* ZrAgAl [P-6m2, hexagonal]: r2SCAN-L formation enthalpy -0.28 eV per atom
* PdTe2 [P-3m1, trigonal]: LDA V/N 23.5 Å3/atom [lab value: volume = 23.90 Å³/atom (113 K, diffraction)]